Q: What does RPBE+D3 give for the (0001) surface of corundum-type gallium oxide (4.5 Å thick film)?
A: The computed direct band gap is 2.483 eV.
When bulk Ga2O3 (α (corundum), R-3c) is measured, the smallest direct gap is 5.3 eV.

Task: estimate the DFT (PBE) result for the (11-20) surface of wurtzite zinc sulfide (7.7 Å thick film).
Answer: computed direct band gap 2.646 eV
In experiments on bulk ZnS (2H, P63mc), the band gap is 3.91 eV (2 K, gap at Gamma).

Task: estimate the HSE06 hybrid DFT result for the (110) surface of hawleyite (cadmium sulfide) (12.4 Å thick film).
Answer: computed direct band gap 2.566 eV
Experiment gives bulk CdS (sphalerite, F-43m) a band gap of 2.4 eV.

Task: estimate the HSE06@PBE result for β-gallium(II) sulfide (No. 194).
Answer: computed direct band gap 2.448 eV
As measured, it has a smallest direct gap of 3.05 eV (hexagonal).

Q: What does HSE06@PBE give for Si2CN4 (Aea2)?
A: The computed direct band gap is 5.810 eV.

Task: estimate the DFT (PBEsol) result for the (11-20) surface of ScAl2P3 (No. 187) (3.6 Å thick film).
Answer: computed direct band gap 0.614 eV

Task: estimate the r2SCAN meta-GGA result for the (11-20) surface of TiSiC2 (P3m1) (4.8 Å film) (remark: doubtful: the gap is so narrow that the bands may be crossed or inverted).
Answer: computed direct band gap 0.126 eV

Task: estimate the HSE06@PBE result for HgZn2Se3 (No. 44).
Answer: computed direct band gap 1.296 eV

Q: What does HSE06@PBE give for the (010) surface of ordered In0.4Ga0.2Al0.4As (No. 8) (8.3 Å thick film)?
A: The computed direct band gap is 1.926 eV.

Q: What does HSE06+D3(BJ) give for the (010) surface of CdHg2Te3 (No. 44) (6.9 Å thick film)?
A: The computed direct band gap is 1.737 eV.

Q: What does r2SCAN+D3(BJ) give for an ultrathin sheet of SnHgSe2 (No. 8) (4 layers thick)?
A: The computed direct band gap is 1.113 eV.

Task: estimate the PBE+rVV10L result for ordered GaTe0.5Se0.5 (No. 160).
Answer: computed direct band gap 0.268 eV
In experiments on GaTe0.5Se0.5 (alloy, monoclinic, C2/m), the band gap is 1.8 eV (nanostructure, photoluminescence).